First-principles data

Formula & Space group & Case & Theory & Remark & Result & observed \\
\hline
orthorhombic Mg₃PdCu & Cmcm, #63 & - & PBEsol & - & density of states within about 0.4 eV of the Fermi level 0.330 states/eV per atom & - \\
tetragonal TiBi₂ & I4/mcm, #140 & (101) face, slab thickness = 6.7 Å & r2SCAN & - & surface energy 0.69 J/m² & - \\
A15 Fe & Pm3̄n, #223 & (001) face, slab thickness = 11.6 Å & PBEsol & - & density of states within about 0.2 eV of the Fermi level 1.165 states/eV per atom; spin polarisation near the Fermi level 20.16 %; largest spin moment on one atom 2.895 μB & - \\
Ni2Cu13 & P-1 & - & HSE06 & doubtful: it includes the strain energy of another functional's geometry & formation energy 0.04 eV per atom & - \\
tetragonal Cs₂AgF₅ & P4/mmm, #123 & barium-on-cesium substitution (Ba_Cs), doped with 12.5% barium & HSE06 & doubtful: the cells may be in different spin or electronic states, so their differences needn't come from the stated change & calculated widest gap near the Fermi level 3.584 eV; calculated gap between filled and empty levels 0.000 eV; net spin moment of the cell 5 μB; largest spin moment on one atom 0.625 μB & - \\
K2ZrF6 & C2/c & (110) surface, 11.3 Å film & PBEsol & - & electron affinity 1.15 eV & - \\
orthorhombic ZrIrAs & Imm2, #44 & neutral arsenic self-interstitial (Asᵢ), supercell size: 24 atoms & MS0 & - & density of states within about 0.4 eV of the Fermi level 0.382 states/eV per atom & - \\
tetragonal Cu₂NiAsS₄ & I4̄2m, #121 & - & HSE06 & - & density of states within about 0.4 eV of the Fermi level 0.337 states/eV per atom & - \\
orthorhombic perovskite NaCoF₃ & - & (100) face, slab thickness = 11.2 Å & HSE06 & not the ground state & ionization potential 6.90 eV & - \\
rhombohedral BaRh₂Sb & R3̄m, #166 & - & PET-OMat-S (machine-learned potential) & - & volume 25.2 Å³ per atom & - \\
Cd3In2GeO8 & P1 & Ga substituting for Cd (site 1 of 3), 1 in 6 & PET-MAD-S 1.6 (machine-learned potential) & - & substitution energy -2.15 eV & - \\
tetragonal BaNiSnGe₂ & I4mm, #107 & (100) face, slab thickness = 9.1 Å & PBEsol & doubtful & density of states within about 0.2 eV of the Fermi level 0.440 states/eV per atom & - \\
Sb4Te3 & C2/m & Pb substituting for Sb (site 4 of 4), 1 in 24 & PET-OMat-S+D3(BJ) (machine-learned potential) & - & substitution energy -0.60 eV & - \\
orthorhombic TiMo₃ & Immm, #71 & (010) face, slab thickness = 6.6 Å & HSE06 & - & calculated band gap 0.00 eV & - \\
orthorhombic K₂PtSb₂ & Cmcm, #63 & (100) face, slab thickness = 6.9 Å & HSE06 & - & electron affinity 1.58 eV & - \\
trigonal Fe₉PtPd₂ & P3̄m1, #164 & (0001) face, slab thickness = 19.1 Å & PBEsol & - & work function 4.90 eV & - \\
SnPt3S8 & - & neutral Sn-on-Pt antisite (site 1 of 2) in a sheet, 36-atom cell & r2SCAN & - & ionization potential 6.55 eV & - \\
tetragonal TaNb₂C₃ & P4/nmm, #129 & - & PBEsol & - & formation energy -0.65 eV per atom & - \\
Ga3As2Sb & P-4m2 & neutral Sb vacancy, 24-atom cell & HSE06 & - & calculated widest gap near the Fermi level 0.260 eV; calculated gap between filled and empty levels 0.000 eV & - \\
monoclinic Sb₆Se₂Te₇ & Cm, #8 & - & HSE06+D3 & - & calculated smallest direct gap 0.394 eV & - \\
monoclinic Zr₅P₂Se₄ & C2/m, #12 & neutral phosphorus on the zirconium site (P_Zr) (site 3 of 3), relative to the pure elements, supercell of 33 atoms & MS-B86bl & doubtful: it includes the strain energy of another functional's geometry & formation energy 3.79 eV & - \\
monoclinic ordered HfS₁.₂Se₀.₈ & C2/m, #12 & - & r2SCAN+rVV10 & - & calculated band gap 1.07 eV & HfS1.2Se0.8 (alloy, CdI2-type layered hexagonal, P-3m1): band gap 1.66 eV (300 K, optical absorption) \\
Pd7Au2 & C2/m & - & r2SCAN & - & elastic Debye temperature 237.6 K & - \\
BaSrCaRuO6 & F-43m & - & HSE06 & not the ground state & calculated band gap 0.00 eV & - \\